Simulation summary

* GeSb$_{2}$Se$_{4}$ (R3m): HSE06 (remark: doubtful: the step to a band edge, which was taken from another method's bands, may not hold here) theoretical minimum vertical band gap 0.164 eV
* Mg$_{4}$Se$_{3}$S (Pm$\bar{3}$m): optB88-vdW theoretical minimum vertical band gap 2.064 eV
* scandium niobate (ScNbO$_{4}$) (P$\bar{4}$m2): LAK theoretical minimum vertical band gap 2.506 eV; vs measured: ScNbO4 (P2/c): optical gap 4.8 eV (from a fit with excitons, not a Tauc plot, at room temperature, by diffuse reflectance, on a powder)
* In$_{4}$Al$_{4}$P$_{4}$Sb$_{3}$As (R3m), +0.5% biaxial strain in the (0001) plane: HSE06@PBE theoretical minimum vertical band gap 0.763 eV